First-principles data

crystal & symmetry & case & functional & remark & result & expt. \\
\hline
Zr3S2Se2Te2 & #156 & - & rVV10 & - & K_0 33 GPa & - \\
Zr3CdC & Pm-3m & - & r2SCAN-L & - & volume 19 Å3/atom & - \\
Cs2SrMnI6 & Fm-3m & - & LDA & doubtful & average electron effective mass 2.17 m_e & - \\
BaCu2As2 & #129 & +3.6% shear strain between [001] and [100] & PBEsol & - & DOS within ~0.2 eV of E_F 0.380 states/eV per atom; energy difference ΔE with respect to the unstrained lattice 4.925 meV per atom; shear stress τ 2.260 GPa & - \\
Li2BaGeSe2S2 & #42 & on the lattice of Li2PbGeSe2S2 & G0W0+BSE & - & refractive index at λ = 589 nm from the Bethe–Salpeter equation 2.424 & - \\
beta-gallia & - & -1.5% biaxial strain in the (010) plane & HSE06 & - & calculated minimum direct band gap 4.251 eV & unstrained Ga2O3 (β, C2/m): smallest direct gap = 4.9 eV (ARPES) \\
Eu2Cu2In & Immm & - & HSE12s & - & volume 26 Å3/atom & - \\
SnGeS4 & #112 & - & PET-OMat-S (machine-learned potential) & - & volume 27 Å3/atom & - \\
ilmenite-type MnNiO3 & - & -2% biaxial strain in the (0001) plane & HSE06 & - & min. optical phonon freq. at Γ (imag. as negative) 199.0 cm-1 & - \\
IrBiS & #29 & - & r²SCAN & - & crystal density 12.12 g/cm^3; mean nearest-neighbour distance 2.488 Å; unit cell dimension a 6.198 Å; b-axis lattice constant 6.178 Å; c-axis lattice parameter 6.202 Å; average of the 4 shortest interatomic distances from the Bi site 2.683 Å & IrBiS (pyrite type, P213): density = 12.41 g/cm³ (298 K, ordered, X-ray density) \\
Cd4Cu & #139 & - & r2SCAN+SOC & - & volume 19 Å3/atom & - \\
SrCa3Te2S2 & Cmmm & - & PET-MAD-S 1.6 (machine-learned potential) & - & volume 29 Å3/atom & - \\
Mo2Sn3Pb & #42 & - & HSE06 & - & heat of formation 0.1 eV atom⁻¹ & - \\
V6Cu3Ag & Amm2 & - & PET-OMat-S (machine-learned potential) & - & Voigt–Reuss–Hill shear modulus 50.18 GPa; Young's modulus (Voigt–Reuss–Hill average) 136.1 GPa; highest Γ-point phonon frequency of the simulation cell 297.2 cm-1; ΔE_mix vs. I4/mmm V3Ag2 and I4/mmm V3Cu2 26.93 meV per atom; isotropic Poisson ratio (VRH) 0.356; speed of sound (longitudinal, polycrystalline) 5.485 km/s & - \\
palladium tetrafluoride & #43 & - & r²SCAN & doubtful: two programs disagree under PBEsol & c-axis lattice parameter 5.794 Å & a = 9.24, b = 9.339, c = 5.828 Å (diffraction, on the paper's own axes) \\
K2SrTa2O7 & I4/mmm & - & r²SCAN & without LO-TO splitting & top zone-centre optical mode 810 cm-1 & - \\
wurtzite GaP & P63mc & +0.5% biaxial strain in the (11-20) plane & PBEsol & doubtful & low-frequency dielectric constant 12 & unstrained GaP (F-43m): static permittivity = 11.2 (300 K) \\
MgZn5S6 & #25 & - & HSE06 & - & calculated electronic band gap 3.5 eV & - \\
PtPd2In3 & #123 & - & HSE06 & - & calculated electronic band gap 0.0 eV & - \\
TiNbMo2 & #6 & - & PBEsol & - & calculated electronic band gap 0.0 eV & - \\
K4Au4SeS3 & #6 & - & PBEsol & - & v_t (polycrystal) 0.980 km/s; elastic Debye temperature θ_D 104.0 K & - \\
1T-hafnium disulphide & #164 & +4.5% shear strain between [1-100] and [11-20] & r2SCAN+D3(BJ) & - & mean nearest-neighbour distance 2.521 Å; shortest S nearest-neighbour distance 2.521 Å; first-shell S bond distance (max.) 2.561 Å & - \\
Hf4PdAl & #97 & - & mBEEF & - & volume 19 Å3/atom & - \\
niobium gallium carbide & #160 & - & MACE-MPA-0 (machine-learned potential) & - & min. optical phonon freq. at Γ (imag. as negative) 95.04 cm-1 & - \\